DFT results

Formula & Space group & Case & expt. & Method & Result \\
\hline
(001) tetragonal BiPd$_{6}$Zr surface & No. 123 & - & - & r2SCAN+rVV10 & surface energy σ 1.36 J/m2 \\
Ni-diopside (NiCaSi$_{2}$O$_{6}$) & - & - & volume = 10.89 Å³/atom (diffraction) & r2SCAN+U & cell volume per atom 10.9 A^3/atom \\
(012) monoclinic NiZr$_{2}$Ge surface & No. 11 & without spin polarization & - & r2SCAN & vacuum work function 4.09 eV \\
monoclinic Zr$_{4}$N$_{5}$ & No. 12 & - & - & r2SCAN & E$_{surf}$ for the lowest-energy termination of the most easily formed face 1.29 J/m2; electron work function for the energetically most favorable surface orientation and termination 3.17 eV \\